Calculated properties

- CoAl<sub>2</sub> (Fd-3m, cubic): r2SCAN interband ε<sub>2</sub> at 3 eV 12, interband ε<sub>2</sub> at 5 eV 11
- Y<sub>3</sub>AlN (Pm-3m, cubic): r2SCAN nearest-neighbour Y–N distance 2.38 Å, nearest-neighbour Y–Al distance 3.37 Å
- La2RuIr3 (P63/mmc): r2SCAN lightness (L*) 82, CIELAB a* 1, b* 2, CIELAB chroma 2
- Ce<sub>2</sub>W<sub>3</sub>O<sub>12</sub> (C2/c, monoclinic): r2SCAN+U elastic constant C<sub>11</sub> 122 GPa, elastic constant C<sub>12</sub> 33.9 GPa, elastic constant C<sub>13</sub> 42.4 GPa, elastic constant C<sub>22</sub> 107 GPa, elastic constant C<sub>23</sub> 45.7 GPa, elastic constant C<sub>33</sub> 117 GPa
- AgFe2I6Cl2 (P-3): r2SCAN+U+rVV10 ρλ along the worst axis 307 ×10⁻¹⁶ Ω m², degree of transport spin polarisation 100 %
- K2S (Fm-3m): r2SCAN+rVV10 bulk-to-shear modulus ratio 2.17, longitudinal elastic wave velocity (v<sub>l</sub>) 4.32 km s⁻¹, transverse acoustic velocity 2.31 km s⁻¹, Debye sound velocity v<sub>D</sub> 2.58 km s⁻¹, Debye temperature θ<sub>D</sub> 239 K, theoretical minimum κ<sub>L</sub> 0.48 W m⁻¹ K⁻¹
- Pt<sub>11</sub>Ga<sub>5</sub> (P2/m, monoclinic): r2SCAN density of states at the Fermi level with spin-orbit coupling 0.32 per eV per atom
- NiPdTe (Pnma, orthorhombic): r2SCAN ħω_p (intraband, unscreened) 3.65 eV, smallest principal Drude plasma energy ħω_p 3.18 eV, plasmonic quality factor −ε<sub>1</sub>/ε<sub>2</sub> at 633 nm 0.28, total solar absorptance of an opaque surface 42 %, visible light transmittance of a 10 nm film 32 %, mean imaginary dielectric constant ε₂ due to interband transitions at wavelengths of 800 to 2500 nm 37
- Ag<sub>5</sub>BiSe<sub>6</sub> (C2/m, monoclinic): r2SCAN atomic volume 22.8 A^3/atom
- Ba<sub>3</sub>Sr<sub>3</sub>As<sub>4</sub>P<sub>2</sub> (P-62m, hexagonal): r2SCAN+rVV10 electron density-of-states effective mass 0.51 mₑ, effective DOS N<sub>c</sub> (T = 300 K) 9.3e+18 per cm³, energy difference between the first and second conduction bands 0.32 eV, hole eff. mass 0.79 mₑ, m<sub>dh</sub>* 1.3 mₑ, effective density of states in the valence band at room temperature 3.5e+19 per cm³
- La<sub>6</sub>RuRh<sub>2</sub>Pd (R3, rhombohedral): r2SCAN interband ε<sub>2</sub> at 0.5 eV 46, interband ε<sub>2</sub> at 0.75 eV 33, interband ε<sub>2</sub> at 1 eV 31, interband ε<sub>2</sub> at 1.25 eV 29, interband ε<sub>2</sub> at 1.5 eV 25, interband ε<sub>2</sub> at 2 eV 19
- Cu4Au3Ga4 (P1): r2SCAN Ga 4p orbital occupancy per atom 2.4, centre of gravity of the occupied Ga 4p states with respect to the Fermi energy -4.35 eV
- LiMgPdSn-type CrFeCoAl: r2SCAN magnetization M 0.50 μ_B/atom; vs measured: CrFeCoAl (alloy, Pm-3m): saturation moment per atom = 0.5 μB (SQUID magnetometry at 8 K)
- O3-lithium titanium disulfide: r2SCAN bulk-to-shear modulus ratio 1.44, longitudinal elastic wave velocity (v<sub>l</sub>) 6.48 km s⁻¹, transverse acoustic velocity 3.89 km s⁻¹, Debye sound velocity v<sub>D</sub> 4.31 km s⁻¹, Debye temperature θ<sub>D</sub> 506 K, theoretical minimum κ<sub>L</sub> 1.2 W m⁻¹ K⁻¹
- Rb<sub>8</sub>Ga<sub>5</sub>H<sub>15</sub> (Fd-3, cubic): r2SCAN splitting of the top two valence bands 0.00 eV
- SrAl<sub>2</sub>SnSi (P3m1, trigonal): r2SCAN mean imaginary dielectric constant ε₂ due to interband transitions at wavelengths of 800 to 2500 nm 4.1
- Ca<sub>6</sub>Pb<sub>2</sub>NH (Fm-3m, cubic): r2SCAN shifted to the HSE06 gap n<sub>∞</sub> 3.56, ε<sub>inf</sub> 12.7, 589 nm refractive index 3.93, E<sub>onset</sub> (direct absorption, α = 1/μm) 1.04 eV, computed E<sub>onset</sub> − E<sub>g</sub> 0.00 eV, E<sub>onset</sub> (direct absorption, α = 10/μm) 1.38 eV
- Na<sub>2</sub>PuS<sub>3</sub> (C2/m, monoclinic): r2SCAN m*<sub>h</sub>,b 0.58 mₑ, effective mass of holes in a direction inclined at 5° to [101] 5.0 mₑ, effective mass of holes in a direction inclined at 4° to [10−1] 5.7 mₑ
- Sr<sub>6</sub>SbP<sub>3</sub> (P2<sub>1</sub>/m, monoclinic): r2SCAN+rVV10 shifted to the HSE06 gap n<sub>∞</sub> 2.66, ε<sub>inf</sub> 7.09, 589 nm refractive index 3.36, Δn (long-wavelength limit) 0.021, birefringence value (Δn) at λ = 589 nm 0.575, E<sub>onset</sub> (direct absorption, α = 1/μm) 1.44 eV
- Sm(OH)2Cl (Pnma): r2SCAN (remark: 4f levels left out) ∂E<sub>g</sub>/∂p 39.0 meV/GPa, computed volume deformation potential of the band gap a<sub>V</sub> -1.82 eV, computed derivative of the smallest direct gap with respect to ln V -1.82 eV, bulk modulus B 46.7 GPa
- Ta<sub>12</sub>O<sub>29</sub>(PO<sub>4</sub>) (C2, monoclinic): r2SCAN nearest-neighbour P–O distance 1.54 Å, nearest-neighbour Ta–O distance 1.81 Å
- CaCd3Cl8 (R-3m): HSE06 computed E<sub>g</sub> 5.00 eV
- LaPt3Zn2 (P6/mmm): r2SCAN La 5d contribution to N(E<sub>F</sub>) in states per eV per La atom 0.60, La 4f contribution to N(E<sub>F</sub>) in states per eV per La atom 0.12, Pt 5d contribution to N(E<sub>F</sub>) in states per eV per Pt atom 0.20, Zn 3d contribution to N(E<sub>F</sub>) in states per eV per Zn atom 0.014
- MgBi<sub>3</sub> (Imm2, orthorhombic): r2SCAN+rVV10 intraband plasma frequency 5.93 eV, rms band velocity at the Fermi level 8.03 ×10⁵ m/s, electrical resistivity times electron MFP 13.2 ×10⁻¹⁶ Ω m², minimum plasma frequency 3.90 eV, plasma frequency along the direction where it is highest 8.20 eV, resistivity scaling figure of merit ρλ for the best axis 8.33 ×10⁻¹⁶ Ω m²
- MgSb<sub>4</sub>Se<sub>7</sub> (P-3m1, trigonal): r2SCAN+rVV10 shifted to the HSE06 gap n<sub>∞</sub> 4.29, ε<sub>inf</sub> 18.4, 589 nm refractive index 5.27, Δn (long-wavelength limit) 0.259, birefringence value (Δn) at λ = 589 nm 1.050, E<sub>onset</sub> (direct absorption, α = 1/μm) 0.93 eV
- C<sub>13</sub>H<sub>12</sub>ClN<sub>3</sub>O<sub>3</sub>S (P-1, triclinic): r2SCAN+rVV10 effective mass of holes in a direction inclined at 17° to [101] 14 mₑ
- Co<sub>2</sub>RhIr<sub>2</sub> (Cmmm, orthorhombic): r2SCAN intraband plasma frequency 4.51 eV, rms band velocity at the Fermi level 3.15 ×10⁵ m/s, electrical resistivity times electron MFP 8.73 ×10⁻¹⁶ Ω m², minimum plasma frequency 2.56 eV, plasma frequency along the direction where it is highest 5.82 eV, resistivity scaling figure of merit ρλ for the best axis 5.92 ×10⁻¹⁶ Ω m²
- WAl<sub>14</sub> (P4<sub>2</sub>/mnm, tetragonal): r2SCAN optical dielectric constant (real part, 633 nm) -23, absorptive part ε<sub>2</sub> of the complex permittivity for 633 nm light 45
- NiCoTe<sub>4</sub> (P2/m, monoclinic): r2SCAN+rVV10 intraband plasma frequency 3.92 eV, rms band velocity at the Fermi level 6.18 ×10⁵ m/s, electrical resistivity times electron MFP 21.3 ×10⁻¹⁶ Ω m², minimum plasma frequency 2.92 eV, plasma frequency along the direction where it is highest 4.44 eV, resistivity scaling figure of merit ρλ for the best axis 17.2 ×10⁻¹⁶ Ω m²
- Pd<sub>6</sub>CuGa<sub>2</sub> (P4<sub>2</sub>/mnm, tetragonal): r2SCAN bulk modulus B 176 GPa
- In<sub>2</sub>SnSe<sub>4</sub> (C2/m, monoclinic): r2SCAN+rVV10 bulk modulus B 47 GPa
- SrPd<sub>2</sub>Zn<sub>3</sub> (Cmcm, orthorhombic): r2SCAN Pd 4d orbital occupancy per atom 9.6, centre of gravity of the occupied Pd 4d states with respect to the Fermi energy -3.24 eV, Zn 3d orbital occupancy per atom 10, centre of gravity of the occupied Zn 3d states with respect to the Fermi energy -7.41 eV